We ran optB88-vdW on tellurobismuthite (bismuth telluride) and found that its ΔE_f is -0.25 eV per atom. When it is measured, the formation enthalpy is -79.21 kJ/mol, or -0.1642 eV/atom (powder, 298 K, EMF of concentration cells).